Computed values

Li2TaNbO6 (C2) by r2SCAN+rVV10 → E_form -2.9 eV per atom
Fe₁₀Si₆C (P3̄1m, trigonal) by DFT (PBE) → E_form -0.4 eV per atom
AgBiSbI (R3m, rhombohedral) by r2SCAN+D4 → E_form -0.2 eV per atom
BiAs3Se2Te4 (Imm2) by DFT (r2SCAN) (remark: doubtful: it includes the strain energy of another functional's geometry) → E_form 0.1 eV per atom
HfCr₂N₃ (I4/mmm, tetragonal) by WC (remark: doubtful: it includes the strain energy of another functional's geometry) → E_form -0.9 eV per atom
NbOTe (Cmmm, orthorhombic) by DFT (r2SCAN) (remark: doubtful: it includes the strain energy of another functional's geometry) → E_form -1.4 eV per atom
TaNbO₅ (I4mm, tetragonal) by DFT (PBE) → E_form -2.6 eV per atom
HfW₂CN₂ (P3̄m1, trigonal) by DFT (PBE) (remark: doubtful: it includes the strain energy of another functional's geometry) → E_form -0.4 eV per atom
BaSr₂Hf₃O₉ (P3̄m1, trigonal) by DFT-LDA (remark: doubtful: it includes the strain energy of another functional's geometry) → E_form -3.8 eV per atom
Ta3CN2 (Ima2) by DFT (PBE) (remark: doubtful: it includes the strain energy of another functional's geometry) → E_form -0.9 eV per atom
Lu₃Sc₅Se (P6̄2m, hexagonal) by PET-OMat-S (machine-learned potential) → E_form -0.3 eV per atom
In₂GeSiO₇ (Pm, monoclinic) by DFT (PBE) → E_form -1.9 eV per atom
BeSiAs2 (R3m) by DFT (PBE) → E_form -0.1 eV per atom
InPO3 (R3m) by rev-vdW-DF2 → E_form -1.7 eV per atom
ordered AlAs₀.₅Sb₀.₅ (Cm, monoclinic), Cm atomic arrangement with 50% mixed pairs by DFT (PBEsol) → E_form -0.2 eV per atom
Nb₂SC (Imm2, orthorhombic) by PW91 (remark: doubtful: it includes the strain energy of another functional's geometry) → E_form -0.7 eV per atom
Pb2GaNbO6 (P4/mmm) by DFT (PBE) → E_form -1.9 eV per atom
CuGaSe₂ (copper gallium selenide) (P4/mmm, tetragonal) by DFT-LDA → E_form -0.3 eV per atom; vs measured: CuGaSe2 (I-42d): formation enthalpy -316.6 kJ/mol
ordered Mg₂Sn₀.₂₅Si₀.₂₅Ge₀.₅ (I4/mmm, tetragonal) by optB88-vdW (remark: doubtful: it includes the strain energy of another functional's geometry) → E_form -0.3 eV per atom
Sn₂C₃Si₃ (P3m1, trigonal) by DFT-LDA → E_form 0.4 eV per atom
Pb₂HfTaO₆ (P4/mmm, tetragonal) by DFT (r2SCAN) (remark: doubtful: it includes the strain energy of another functional's geometry) → E_form -2.6 eV per atom
ordered HfTa₀.₅Nb₀.₅C₂ (Imm2, orthorhombic) by DFT (PBEsol) (remark: doubtful: it includes the strain energy of another functional's geometry) → E_form -0.8 eV per atom
PbPdO₂ (lead palladium oxide) (Imma, orthorhombic) by DFT (PBEsol) → E_form -0.8 eV per atom
ordered Hf₀.₅Zr₀.₅S₂ (R3̄m, rhombohedral) by MACE-MPA-0 (machine-learned potential) → E_form -1.3 eV per atom
Mn₂CoNi (P4/mmm, tetragonal) by DFT (PBE) (remark: doubtful: it includes the strain energy of another functional's geometry) → E_form -0.1 eV per atom
Sc₃Al₂BN₆ (C2/m, monoclinic) by DFT-LDA (remark: doubtful: it includes the strain energy of another functional's geometry) → E_form -1.6 eV per atom
ordered Ta₀.₅Nb₀.₅W (C2/c, monoclinic) by DFT (PBE) → E_form -0.1 eV per atom
ordered Sn₀.₂₅Si₀.₂₅Ge₀.₅ (P3m1, trigonal) by DFT (r2SCAN) (remark: doubtful: it includes the strain energy of another functional's geometry) → E_form 0.1 eV per atom
LiLaP₂O₇ (I4̄m2, tetragonal) by revPBE (remark: doubtful: it includes the strain energy of another functional's geometry) → E_form -2.0 eV per atom
CsPbI3 (Pnma) by PBE+D3(BJ) (remark: doubtful: it includes the strain energy of another functional's geometry) → E_form -1.3 eV per atom; vs measured: formation enthalpy -538.9 kJ/mol (solution calorimetry in DMSO)
Ga₆P₅As (Cm, monoclinic) by optB88-vdW → E_form -0.4 eV per atom
Sr₂ZrCAs₄ (C2/m, monoclinic) by PET-MAD-S 1.6 (machine-learned potential) → E_form -0.2 eV per atom